First-principles data

| Formula | Space group | Theory | Atomic volume [Å³/atom] | observed |
|---|---|---|---|---|
| tetragonal NaMgAs | P4/nmm, tetragonal | SevenNet-0+D3(BJ) (machine-learned potential) | 21.9 | volume 23.18 Å³/atom (diffraction) |